1. Hf₂TiN₃ (No. 164), neutral Ti vacancy defect (VTi), relative to the pure elements, supercell of 48 atoms: PET-MAD-S 1.6 (machine-learned potential) defect formation energy 3.03 eV
2. La3LuO6 (P3m1), (11-20) surface, 7.7 Å film: PET-OMat-S (machine-learned potential) surface energy 0.86 J/m2
3. Bi2Te2S (R-3m), sheet, 2 layers: DFT (LDA) theoretical smallest direct gap 0.604 eV; vs expt.: bulk Bi2Te2S (R-3m): band gap = 0.22 eV (polycrystal, from the Seebeck coefficient against temperature)
4. PbSnSeTe (No. 160), (112̄0) surface, 8.8-Å-thick slab: DFT (PBE) electron affinity 3.79 eV